crystal, space group, experimental value, functional, calculated band gap [eV]
Sr2Au3ZnAl4, "P-4m2, no. 115", -, r²SCAN, 0.00
NaMgRuCl6, "P-31c, no. 163", -, r²SCAN, 0.60
InGaWO6, "P-31c, no. 163", -, HSE, 4.09
tantalum tetratelluride, "P4/mcc, no. 124", "band gap 0 eV (metallic, no gap)", HSE, 0.00